crystal & symmetry & system & method & calculated maximum gap around the Fermi energy [eV] & calculated energy separation between the highest filled and lowest empty states [eV] & measured \\
\hline
tetragonal CuBS$_{2}$ & I-42d, no. 122 & iron on the boron site, 1 in 8 & r2SCAN+rVV10 & 0.793 & 0.241 & CuBS2 (I-42d): optical gap = 3.61 eV (at an unstated temperature, by diffuse reflectance, on a powder) \\
GaAl2N3 & C2/m & P substituting for N (site 1 of 4), 1 in 18 & HSE06 & 2.808 & 2.808 & GaAl2N3 (alloy, P63mc): band gap = 4.87 eV (film, optical transmittance and reflectance) \\
tetragonal CuBO$_{2}$ & I-42d, no. 122 & indium on the boron site, 1 in 10 & GW (G₀W₀@r2SCAN) & 1.621 & 1.621 & - \\
monoclinic HfO$_{2}$ & - & - & DD-r2SCANH & 6.541 & 6.541 & band gap = 5.31 eV (monoclinic, powder, 300 K, diffuse reflectance) \\